- Na2Cu2BrClI2 (space group P3m1), (1,1) superlattice: r2SCAN+D4 theoretical energy gap 1.70 eV
- Hf2Nb2C2SeS (space group P-6m2), (1,1) superlattice: vdW-DF-cx theoretical energy gap 0.00 eV
- NaLiTa2O6 (space group R3), (1,1) superlattice: QSGW theoretical energy gap 6.27 eV
- GeP, sheet, two layers, turned 180°, P over Ge: rVV10 theoretical energy gap 0.36 eV
- Ba2Zn (space group I4/mmm): hybrid DFT (HSE06) theoretical energy gap 0.00 eV
- Zr8FeNiCo2 (space group P422), (1,1) superlattice: DFT (r2SCAN) theoretical energy gap 0.00 eV
- Pd2AlGa (space group P4/mmm), (1,1) superlattice: DFT (LDA) theoretical energy gap 0.00 eV
- Sc2Pt2Pd2ZnCd (space group P-4m2), 1 + 1 superlattice: DFT (PBEsol) theoretical energy gap 0.00 eV
- cubic antiperovskite Ca3GeO: DFT (r2SCAN) theoretical energy gap 0.24 eV [experiment: Ca3GeO (Imma): optical gap 0.8 eV (from a Tauc plot for a direct gap, at room temperature, by diffuse reflectance, on a pressed powder)]
- Ge2SnPbC2 (space group Pmm2), (2,2) superlattice: hybrid DFT (HSE06) theoretical energy gap 0.00 eV
- CuAl5 (space group P4/mmm): hybrid DFT (HSE06) theoretical energy gap 0.00 eV
- AgIn3As2Se2 (space group P-4m2): M06-SX theoretical energy gap 0.66 eV
- SiGeO4 (space group P222_1), (2,2) superlattice: hybrid DFT (HSE06) theoretical energy gap 6.56 eV
- Zr3SiC (space group Cmcm): DFT (r2SCAN) theoretical energy gap 0.00 eV
- In2Ga2P2AsSb (space group C2), (3,3) superlattice: N12-SX theoretical energy gap 1.14 eV
- CaCoAuSi2 (space group I-4m2): HSEsol theoretical energy gap 0.00 eV
- Pt2NiGa (space group I4/mmm): PBEsol+DMFT theoretical energy gap 0.00 eV
- Hf2SiGeO8 (space group P2/c), (2,2) superlattice: PBE0 theoretical energy gap 7.67 eV
- MoPtSi (space group Pnma): DFT (LDA) theoretical energy gap 0.00 eV
- RbKH2S2O6 (space group P-1), (2,2) superlattice: hybrid DFT (HSE06) theoretical energy gap 6.42 eV
- Ti2Ni3 (space group I4/mmm): hybrid DFT (HSE06) theoretical energy gap 0.00 eV
- Cs2PdSb2 (space group Cmcm): PBE0 theoretical energy gap 2.01 eV
- InGaP2 (space group P3m1), (1,1) superlattice: DFT (r2SCAN) theoretical energy gap 1.03 eV [experiment: InGaP2 (phase not stated): band gap 1.8 eV]
- Zn2SeS (space group P-4m2), 2 + 2 superlattice: DD-PBE0 theoretical energy gap 2.75 eV
- ζ-Nb4C3: hybrid DFT (HSE06) theoretical energy gap 0.00 eV
- Ni3Pd3Cd2 (space group P-6m2), 1 + 1 superlattice: HSE03 theoretical energy gap 0.00 eV
- NbMoRu2Co2 (space group P-3m1), (2,2) superlattice: DFT (r2SCAN) theoretical energy gap 0.00 eV
- Sc4Fe4Si3Ge (space group Pm): HSEsol theoretical energy gap 0.00 eV
- Cu4SnGeS2Te4 (space group Pmn2_1), (2,2) superlattice: hybrid DFT (HSE06) theoretical energy gap 0.00 eV
- VSe2H, sheet, two layers, parallel, Se over Se: rVV10 theoretical energy gap 1.18 eV
- Cd2Ti4SiC (space group P2/m), (1,1) superlattice: DFT (r2SCAN) theoretical energy gap 0.00 eV
- KNaTe (space group P4/nmm): WC theoretical energy gap 1.92 eV